C2N2Se2 (P212121): calculated and measured properties

### Volume
| source | value | notes |
|---|---|---|
| r2SCAN+rVV10 | 20.2 Å³/atom | calculated |
| PET-OMat-S+D3(BJ) (machine-learned potential) | 20.27 Å³/atom | calculated |
| rev-vdW-DF2 | 20.25 Å³/atom | calculated |
| measured | 21.17 Å³/atom | 125 K, diffraction |